Crystal; Space group; System; Functional; Remark; Result; measured
AlCu; Pmmn; -; EAM (force field); doubtful: it relaxed to a cell whose proportions differ from the given one's by over 8%; wavenumber of the lowest-lying optical phonon at the Brillouin zone centre (negative if imaginary) 84.68 cm-1; -
SnPbSSe; R3m, #160; -; GGA-PBE; -; mean atomic volume 27.5 A^3/atom; -
manganese distannide (MnSn2); I4/mcm, #140; -; LDA (VWN); -; magnetic moment 0.63 μB/atom; -
skutterudite iridium triantimonide; -; -2.4% strain applied along the [111] axis; r²SCAN; -; "a-axis length 9.295 Å; ρ_calc 9.229 g cm⁻³; nearest-neighbor distance averaged over all atoms 2.620 Å; minimum first-shell distance around Ir 2.614 Å; first-shell Ir bond distance (max.) 2.636 Å; average lateral strain 0.665 %"; unstrained IrSb3 (skutterudite, Im-3): a = 9.25 Å (300 K, powder XRD Rietveld), density 9.35 g/cm³
InGaAl2O6; R3, #146; under biaxial strain of -3.6% in the (10-10) plane; GW (G₀W₀@PBE); -; calculated E_gap 5.49 eV; -
MgHgF4; Cmmm; +0.8% biaxial strain in the (100) plane; GGA-PBE; -; static dielectric constant ε_0 8.4; -
rhombohedral aluminum carbide; -; under biaxial strain of -1.5% in the (0001) plane; LDA; -; calculated E_gap 1.35 eV; unstrained Al4C3 (R-3m): band gap 2.0 eV (approximate value)
Pb2HfSnO6; Amm2, #38; -; r²SCAN; doubtful: it includes the strain energy of another functional's geometry; energy relative to the Pmm2 ordering -6.912 meV atom⁻¹; -
BiSbTe3; R3m, #160; external pressure of 2 GPa; GGA-PBEsol; doubtful: the k-mesh, or the interpolation on it, may be too coarse; near-Fermi-level density of states (DOS, window half-width ≈ 0.2 eV) 0.451 states/eV per atom; -
β-InSe; P63/mmc; -; vdW-DF-cx; -; mean atomic volume 29.6 A^3/atom; -
SnSi3Ge4; P-4m2, #115; +1.6% strain along [001], no Poisson relaxation; GGA-PBE; -; wavenumber of the lowest-lying optical phonon at the Brillouin zone centre (negative if imaginary) 55.36 cm-1; -
chromium dihydride (CrH2); I4/mmm, #139; -; GGA-PBE; -; "near-Fermi-level density of states (DOS, window half-width ≈ 0.4 eV) 0.457 states/eV per atom; largest on-site spin moment 1.551 μ_B"; -